Simulation summary

According to r2SCAN meta-GGA, SrO2 (Immm) has a highest zone-centre vibrational wavenumber excluding the longitudinal-optical (LO) shift of 884 cm^-1, a Raman shift of the strongest line from 120 to 400 cm⁻¹ of 222 cm^-1, a Raman scattering efficiency of the strongest peak in the 120–400 cm⁻¹ range of 66.5 10⁻⁹ per cm and steradian, an integrated intensity of the strongest Raman peak between 120 and 400 cm⁻¹ relative to the whole spectrum of 27 % and a total Raman scattering efficiency in the 120–400 cm⁻¹ range (excluding LO modes) of 101.6 10⁻⁹ per cm and steradian. Measurements on SrO2 (I4/mmm) find a highest zone-centre phonon of 865 cm⁻¹ (powder, Raman). At the r2SCAN meta-GGA level, cubic lutetium(III) oxide shows a highest zone-centre vibrational wavenumber excluding the longitudinal-optical (LO) shift of 615 cm^-1, a Raman shift of the strongest line from 120 to 400 cm⁻¹ of 393 cm^-1, a Raman scattering efficiency of the strongest peak in the 120–400 cm⁻¹ range of 94.9 10⁻⁹ per cm and steradian, an integrated intensity of the strongest Raman peak between 120 and 400 cm⁻¹ relative to the whole spectrum of 64 % and a total Raman scattering efficiency in the 120–400 cm⁻¹ range (excluding LO modes) of 105.8 10⁻⁹ per cm and steradian. In experiments on it, the highest zone-centre phonon is 612 cm⁻¹ (Raman). At the r2SCAN meta-GGA level, YHf2B6 (P6/mmm) shows a highest zone-centre vibrational wavenumber excluding the longitudinal-optical (LO) shift of 782 cm^-1. At the r2SCAN meta-GGA level, Al3BN4 (Cm) shows a highest zone-centre vibrational wavenumber excluding the longitudinal-optical (LO) shift of 849 cm^-1. According to r2SCAN+U, HfNiF6 (R-3) has a highest zone-centre vibrational wavenumber excluding the longitudinal-optical (LO) shift of 655 cm^-1, a relative contribution of the strongest band to the total infrared intensity of 46 %, an IIR of the most intense line of 1127 km/mol per formula unit, a summed intensity of all IR-active modes per unit volume of 21.48 km/mol per Å³ and a wavenumber of the most intense infrared absorption band of 499 cm^-1. At the r2SCAN+rVV10 level, AgSbS16F6 (C2/c) shows a highest zone-centre vibrational wavenumber excluding the longitudinal-optical (LO) shift of 646 cm^-1, a Raman scattering efficiency of the strongest peak in the 120–400 cm⁻¹ range of 770.2 10⁻⁹ per cm and steradian, an integrated intensity of the strongest Raman peak between 120 and 400 cm⁻¹ relative to the whole spectrum of 12 % and a total Raman scattering efficiency in the 120–400 cm⁻¹ range (excluding LO modes) of 2211.1 10⁻⁹ per cm and steradian. According to r2SCAN+U, V6Cu7O19 (P-1) has a highest zone-centre vibrational wavenumber excluding the longitudinal-optical (LO) shift of 890 cm^-1, a relative contribution of the strongest band to the total infrared intensity of 16 %, an IIR of the most intense line of 4806 km/mol per formula unit, a summed intensity of all IR-active modes per unit volume of 89.10 km/mol per Å³ and a wavenumber of the most intense infrared absorption band of 703 cm^-1. According to r2SCAN meta-GGA, SnHfO4 (Cmmm) has a highest zone-centre vibrational wavenumber excluding the longitudinal-optical (LO) shift of 778 cm^-1, a Raman shift of the strongest line from 120 to 400 cm⁻¹ of 128 cm^-1, a Raman scattering efficiency of the strongest peak in the 120–400 cm⁻¹ range of 1.4 10⁻⁹ per cm and steradian, an integrated intensity of the strongest Raman peak between 120 and 400 cm⁻¹ relative to the whole spectrum of 1 % and a total Raman scattering efficiency in the 120–400 cm⁻¹ range (excluding LO modes) of 1.9 10⁻⁹ per cm and steradian. According to r2SCAN meta-GGA, Y8C3N (R-3m) has a highest zone-centre vibrational wavenumber excluding the longitudinal-optical (LO) shift of 501 cm^-1, a wavenumber of the softest optical phonon of 111 cm^-1 and a root mean square phonon frequency ω_rms of 261 cm^-1. At the r2SCAN meta-GGA level, Hf2ScSb (Cmcm) shows a highest zone-centre vibrational wavenumber excluding the longitudinal-optical (LO) shift of 208 cm^-1, a wavenumber of the softest optical phonon of 71 cm^-1 and a ν(Sc) for oscillation in unison with its own images of 177.9 cm^-1. According to r2SCAN meta-GGA, AcBN2 (P-1) has a highest zone-centre vibrational wavenumber excluding the longitudinal-optical (LO) shift of 1202 cm^-1, a Raman shift of the strongest line from 700 to 1400 cm⁻¹ of 754 cm^-1, a Raman scattering efficiency of the strongest peak in the 700–1400 cm⁻¹ range of 51.6 10⁻⁹ per cm and steradian, an integrated intensity of the strongest Raman peak between 700 and 1400 cm⁻¹ relative to the whole spectrum of 7 % and a total Raman scattering efficiency in the 700–1400 cm⁻¹ range (excluding LO modes) of 196.4 10⁻⁹ per cm and steradian. According to r2SCAN meta-GGA, TaRuSr2O6 (P2_1/c) has a highest zone-centre vibrational wavenumber excluding the longitudinal-optical (LO) shift of 831 cm^-1.